Calculated properties

We ran GGA-PBEsol on CsBe4As3 in P4/mmm, no. 123 (remark: without LO-TO splitting) and found that its highest zone-center phonon is 549 cm-1. We ran r²SCAN on HfNi5 in Cmmm, no. 65 (remark: without LO-TO splitting) and found that its highest zone-center phonon is 266 cm-1. We ran HSE12s on LaMo2Ge2C in P4/mmm, no. 123 (remark: without LO-TO splitting) and found that its highest zone-center phonon is 499 cm-1. When WRu4Al3 in I4/mmm is calculated with r²SCAN (remark: without LO-TO splitting), the highest zone-center phonon is 377 cm-1. When Pd2In3 in P-3m1, no. 164 (-2.4% isotropic strain within the (0001) plane) is calculated with PET-OMat-S (machine-learned potential) (remark: without LO-TO splitting), the highest zone-center phonon is 171 cm-1. When W5Mo3 in Pm is calculated with GGA-PBEsol (remark: without LO-TO splitting), the highest zone-center phonon is 278 cm-1. When CaSn2Sb in P4/mmm is calculated with PET-OMat-S (machine-learned potential) (remark: without LO-TO splitting), the highest zone-center phonon is 161 cm-1. We ran SevenNet-0+D3(BJ) (machine-learned potential) on Hf2GeS4Se2 in Cm, no. 8 (-1.5% axial strain along [010] at fixed cross-section) (remark: without LO-TO splitting) and found that its highest zone-center phonon is 316 cm-1. When Ge3Ga3Sb3SeS2 in P31m, no. 157 (+2% strain applied along the [11-20] axis) is calculated with rVV10 (remark: without LO-TO splitting), the highest zone-center phonon is 264 cm-1. When YTi3Al8 in R3m, no. 160 is calculated with MACE-MPA-0 (machine-learned potential) (remark: without LO-TO splitting), the highest zone-center phonon is 463 cm-1. We ran PET-MAD-S 1.6 (machine-learned potential) on PtPb2 in Fm-3m, no. 225 (in the PtIn2 lattice) (remark: without LO-TO splitting) and found that its highest zone-center phonon is 151 cm-1. When BeCd3SeTe3 in R3m, no. 160 is calculated with SevenNet-0 (machine-learned potential) (remark: without LO-TO splitting), the highest zone-center phonon is 451 cm-1. We ran GGA-PBEsol on hexagonal tungsten disilicide (remark: without LO-TO splitting) and found that its highest zone-center phonon is 420 cm-1. Experimentally, WSi2 (I4/mmm) has a highest zone-centre phonon of 450 cm⁻¹ (film, Raman scattering). When ZnInGaSe4 in I-4, no. 82 is calculated with r²SCAN+D4 (remark: without LO-TO splitting), the highest zone-center phonon is 262 cm-1. When KCuCl2 in I-42d, no. 122 (-0.75% isotropic strain within the (001) plane) is calculated with r²SCAN (remark: without LO-TO splitting), the highest zone-center phonon is 266 cm-1. When TiSn2 in I4/mcm is calculated with GGA-PBEsol (remark: without LO-TO splitting), the highest zone-center phonon is 270 cm-1. We ran HSE06 on CaSc2Rh3 in P4/mmm (on the lattice of CaSc2Pt3) (remark: without LO-TO splitting) and found that its highest zone-center phonon is 261 cm-1. We ran r²SCAN on Ba2ZnSeO6 in Fm-3m, no. 225 (remark: without LO-TO splitting) and found that its highest zone-center phonon is 638 cm-1. We ran LDA on Ge2As2O in Cmc21, no. 36 (remark: without LO-TO splitting) and found that its highest zone-center phonon is 626 cm-1. We ran SevenNet-0 (machine-learned potential) on mercury telluride in P42/mnm, no. 136 (+1.5% isotropic strain within the (001) plane) (remark: without LO-TO splitting) and found that its highest zone-center phonon is 122 cm-1. Experiment gives HgTe (zinc blende, F-43m) a highest zone-centre phonon of 116 cm⁻¹ (film, 1.5 K, resonant Raman scattering). We ran GFN1-xTB (tight binding) on ordered Ge0.1Sn0.9 in R3m, no. 160 (+3% isotropic strain within the (0001) plane) (remark: without LO-TO splitting) and found that its highest zone-center phonon is 225 cm-1. When Bi2AsS in R-3m, no. 166 is calculated with r²SCAN (remark: without LO-TO splitting), the highest zone-center phonon is 167 cm-1. We ran HSE03 on Sr3InO in Pm-3m, no. 221 (biaxially strained by +2% in the (001) plane, cell otherwise fixed) (remark: without LO-TO splitting) and found that its highest zone-center phonon is 218 cm-1. We ran GGA-PBEsol on cesium hexafluoroiodate(V) in R-3, no. 148 (+2% isotropic strain within the (10-10) plane) (remark: without LO-TO splitting) and found that its highest zone-center phonon is 555 cm-1. We ran HSE06 on CaFe2Al3 in P4/mmm, no. 123 (remark: without LO-TO splitting) and found that its highest zone-center phonon is 346 cm-1. We ran GGA-PBEsol on LiTaN2 in I-42d, no. 122 (remark: without LO-TO splitting) and found that its highest zone-center phonon is 919 cm-1. We ran LDA on ordered Hg0.8Cd0.2Se0.4Te0.6 in Imm2, no. 44 (remark: without LO-TO splitting) and found that its highest zone-center phonon is 181 cm-1. We ran SevenNet-0+D3(BJ) (machine-learned potential) on orthorhombic antimony selenide (biaxially strained by -3% in the (010) plane, cell otherwise fixed) (remark: without LO-TO splitting) and found that its highest zone-center phonon is 198 cm-1. Experimentally, unstrained Sb2Se3 (orthorhombic Pbnm, Pnma) has a highest zone-centre phonon of 213.3 cm⁻¹ (single crystal, Raman spectroscopy). We ran LDA on L12 NbRu3 in Pm-3m, no. 221 (-2.4% isotropic strain within the (111) plane) (remark: without LO-TO splitting) and found that its highest zone-center phonon is 248 cm-1. We ran HSE06 on TiCuPtAl in F-43m, no. 216 (remark: without LO-TO splitting) and found that its highest zone-center phonon is 290 cm-1. When Ba2LaNbO6 in C2/m is calculated with r²SCAN (remark: without LO-TO splitting), the highest zone-center phonon is 763 cm-1. When PbHg4Se2Te3 in I-4m2, no. 119 is calculated with GGA-PBEsol (remark: without LO-TO splitting), the highest zone-center phonon is 150 cm-1.